DFT results

Within MS2, a 2D sheet of GeBi2Te4 [R3m, No. 160] (1 layer) (remark: doubtful) is found to have an IP of 4.72 eV.
the (001) molybdenum dioxide surface [Fd-3m, No. 227] (8.1 Å film) was studied in LDA+U, where its calculated direct band gap equals 0.369 eV.
Within PET-OMAD-S (machine-learned potential), ordered In0.25Ga0.75Sb [P-43m, No. 215] is found to have a compression modulus of 48 GPa.
A (010)-cut slab of InSn (about 10 Å thick ({110} on the underlying cubic axes), with Al for the outermost In) was studied in PBEsol, where its mean nearest-neighbor separation equals 2.938 Å, its height difference Δz between the highest and lowest atoms equals 7.762 Å and its substituent–host nearest-neighbor distance in the film equals 2.809 Å.
InGaSe3 [R3m, No. 160] was studied in PBE+D4, where its calculated direct band gap equals 0.412 eV.
Al substituting for Si (next to 5 Si, 1 Ta and 4 W) in TaW3Si8 [Fmmm] (1 in 16) was studied in PBE, where its lattice parameter a equals 6.482 Å, its b lattice parameter equals 6.496 Å, its cell length c equals 15.99 Å, its average distance from the impurity site to the 10 nearest atoms equals 2.664 Å and its lattice volume change on a per-atom basis equals 0.733 %.
Within PBE, a (100)-cut slab of Zr2Zn (about 8 Å thick) is found to have a work function φ of 3.47 eV.
AgTlSe [Pnma, No. 62] was studied in r2SCAN, where its volume per atom equals 24.8 Å³/atom. Experimentally, AgTlSe (Pnma) has a volume of 25.11 Å³/atom (diffraction).
A 2D sheet of 2H-tantalum(IV) sulfide [P63/mmc, No. 194] (2 layers) was studied in vdW-DF-cx, where its D(E) averaged from about 0.2 eV below to about 0.2 eV above EF equals 0.756 states/eV per atom.
Within LDA, a neutral Sn-on-Si antisite defect (SnSi) (site 3 of 3) in ordered Sn0.5GeSi1.5N4 [Pm, No. 6] (28-atom cell, from the pure elements) (remark: doubtful: it includes the strain energy of another functional's geometry) is found to have an E_f of 2.74 eV.
Bi substituting for Zn (site 5 of 7) in Zn7S4Se2Te [R3m] (1 in 21) was studied in r2SCAN, where its substitutional energy equals 3.18 eV.
Li3Cl2Br [P3m1, No. 156] was studied in LDA (remark: doubtful: it includes the strain energy of another functional's geometry), where its ΔHf equals -1.90 eV atom⁻¹.
A sheet of HfTaSSe3 [Cm] (1 layer) was studied in r2SCAN+D3(BJ) (remark: doubtful: it includes the strain energy of another functional's geometry), where its ΔHf equals -1.19 eV atom⁻¹.
A 2D sheet of ordered Sb2Se1.5Te1.5 [Pm, No. 6] (2 layers) was studied in PBE+D3(BJ) (remark: doubtful), where its IP equals 4.66 eV.
A neutral F vacancy in AlF3 [Pm-3m] (32-atom cell) was studied in LAK, where its total spin magnetic moment of the cell equals 1 Bohr magnetons and its highest spin magnetic moment among all atomic sites equals 0.079 Bohr magnetons.
Within r2SCAN+D3(BJ), a 2D sheet of MoTeSe [C2/m, No. 12] (1 layer) is found to have an IP of 5.18 eV.